DFT results

| Formula | Space group | Case | Method | Remark | Result | experiment |
|---|---|---|---|---|---|---|
| Ge1 Hf3 O8 | #121 | - | PET-OMAD-S (machine-learned potential) | without LO-TO splitting | top zone-centre optical mode 736 cm-1 | - |
| Hg1 P2 | #33 | -1.5% uniaxial strain along [001] | HSE06 | - | calculated Eg^dir 2.078 eV | - |
| Ag2 Ga1 Ge1 Sr1 | #44 | - | r2SCAN | - | ΔEf -0.34 eV/atom | - |
| Pt2 Si1 Zn2 | #164 | - | PBEsol | - | ρ(300 K) 12.9 micro-ohm cm | - |
| Ag1 Cu1 Fr2 S4 Ti1 | #21 | - | r²SCAN+D3(BJ)-ATM | - | calculated Eg^dir 2.232 eV | - |
| Gd1 Ge2 Mg1 Pt1 | #119 | - | PBEsol | - | lowest optical-branch frequency at the BZ center (negative for an imaginary mode) 77.59 cm-1 | - |
| Si1 Sn1 | #15 | - | PET-OMAD-S (machine-learned potential) | - | atomic volume 26.5 Å3/atom | - |
| C1 Hf6 N1 O1 | #149 | - | MS-B86bl | - | mean density of states in a window of roughly ±0.4 eV centred on EF 0.671 states/eV per atom; Hf6N2O–Hf6C2O mixing energy (P-31m endmembers as reference) -1.672 meV per atom | - |
| Pd1 Sn1 Ti6 | #200 | - | r²SCAN+SOC | - | ΔEf -0.34 eV/atom | - |
| SbNS2Cl6 | Immm | at 1 GPa | PBEsol+D3 | - | atomic volume 23.3 Å3/atom | SbNS2Cl6 (Immm) at ambient pressure: volume = 26.22 Å³/atom (diffraction) |
| Cu1 La1 Sb1 | #187 | - | PBEsol | - | lowest optical-branch frequency at the BZ center (negative for an imaginary mode) 46.84 cm-1 | - |
| Ag1 Cu1 In1 | #11 | - | MACE-MPA-0 (machine-learned potential) | - | atomic volume 17.5 Å3/atom | - |